Q: What does r2SCAN give for CaYPt2 (P4/mmm) (-1.5% uniaxial strain along [001])?
A: The average volume per atom is 21.0 A^3/atom.

Q: What does r2SCAN give for B2Al3N3P2 (R3m)?
A: The average volume per atom is 11.4 A^3/atom.

Q: What does PBEsol give for β-Cu2HgI4 (I-42m) (+1.5% uniaxial strain along [001])?
A: The average volume per atom is 31.9 A^3/atom.
In the lab, unstrained Cu2HgI4 (I-42m) shows a volume of 32.45 Å³/atom (diffraction).

Q: What does vdW-DF3-opt2 give for Ba2ReH7 (Cm) (-1.6% biaxial strain in the (001) plane)?
A: The average volume per atom is 13.9 A^3/atom.